Computed values

r²SCAN gives Se4 Te2 Ti1 W2 (space group No. 156) (remark: doubtful: it includes the strain energy of another functional's geometry) a formation energy from the elements of -0.56 eV per atom. HSE gives ZrZnIn2 intermetallic (space group No. 123) a V/N of 20.1 Å3/atom. PET-OMat-S (machine-learned potential) predicts that FeNi4 (space group Immm) (+3% biaxial strain in the (100) plane) has a frequency of the lowest Γ-point optical mode (negative values denote imaginary frequencies) of 108.7 cm-1. r2SCAN+SOC predicts that Sn5C4Ge (space group Cm) (remark: doubtful: it includes the strain energy of another functional's geometry) has a formation energy from the elements of 0.70 eV per atom. rSCAN predicts that NaMgP (space group F-43m) (on the lattice of NaMgAs) has a calculated min. direct gap of 1.677 eV. Experiment gives unstrained Ta2Co (I4/mcm) a volume of 15.49 Å³/atom (diffraction). GGA-PBEsol predicts that Ta2Co intermetallic (space group No. 140) (biaxial ε∥ = -1%, (001) plane) has a V/N of 14.9 Å3/atom. r²SCAN predicts that YSc3C2Te2 (space group P3m1) has a V/N of 19.3 Å3/atom. HSE predicts that Nb2V3Fe intermetallic (space group No. 166) (biaxial ε∥ = +3%, (0001) plane) has a frequency of the lowest Γ-point optical mode (negative values denote imaginary frequencies) of 110.5 cm-1.